7M weberite Ta2Ca2O7
functional: PBE+D3
volume: 12.9 Å³ per atom
measured: Ta2Ca2O7 (Fd-3m): volume = 12.67 Å³/atom (diffraction)

Ti5Si3 in P6_3/mcm, #193
functional: PBE0
volume: 15.1 Å³ per atom
measured: volume = 15.57 Å³/atom (diffraction)

jeppeite (Ti6K2O13)
functional: vdW-DF3-opt2
volume: 12.7 Å³ per atom
measured: volume = 12.73 Å³/atom (diffraction)

YVO4 in I41/amd
functional: revPBE
volume: 13.9 Å³ per atom
measured: volume = 13.28 Å³/atom (diffraction)

triclinic Mo2Ag2O7
functional: revPBE+D3
volume: 13.5 Å³ per atom
measured: volume = 13.36 Å³/atom (diffraction)

EuCdGeSe4 in Ama2
functional: B3LYP
volume: 30.0 Å³ per atom

pyrite-type NiSe2 in Pa-3, #205
functional: DFT-PBE
volume: 17.4 Å³ per atom
measured: volume = 17.65 Å³/atom (diffraction)

In in I4/mmm
functional: AM05
volume: 25.6 Å³ per atom
measured: volume = 26.14 Å³/atom (diffraction)